1. bismuth niobate (C2/c): r2SCAN shear modulus G 50 GPa, Young's modulus 134 GPa
2. B2BeO4 (Cc): r2SCAN mean atomic volume 7 Å³/atom
3. TaMoO (P21): r2SCAN D_calc 11.31 g/cm3, decomposition energy ΔE_d (compound minus competing phases) 106 meV/atom, energy of cohesion 6.91 eV/atom, electronic density of states at the Fermi level N(E_F) 0.34 per eV per atom
4. Mo2S4V (C2/m), double counting: fixed, kelvin: 600: PBEsol+DMFT at 600 K with a fixed double counting proportion of states on the magnetic ions at the poorer edge of the DMFT band gap, defined as 0 if the gap is absent or set by a broad band 0.00 %
5. Mn3AlB (Pm-3m): r2SCAN shear modulus G 89 GPa, Young's modulus 204 GPa
6. CrSSe3TiZn (Imm2): r2SCAN+rVV10 theoretical energy gap 0.3 eV
7. Cu2GaGe (P21/m): r2SCAN mean atomic volume 16 Å³/atom
8. Li2IrTeSe5 (P21/c): r2SCAN net spin moment 0.0 μ_B/atom
9. Co3Cr4LuO12 (Im-3): r2SCAN mean atomic volume 10 Å³/atom
10. Na3MoF6 (P21/c): HSE06 theoretical smallest valence-to-conduction band separation at the same k-point 4.41 eV
11. CaCoSi (P4/nmm): r2SCAN mean atomic volume 18 Å³/atom
12. alpha-manganese dioxide: r2SCAN+U maximum atomic magnetic moment μ_max 2.59 Bohr magnetons, magnetization 0.00 T, energy by which FM order is favored over the best competing order -21 meV per magnetic atom; vs observed: MnO2 (rutile, P42/mnm): ordered moment 2.34 μB (for Mn, neutron scattering)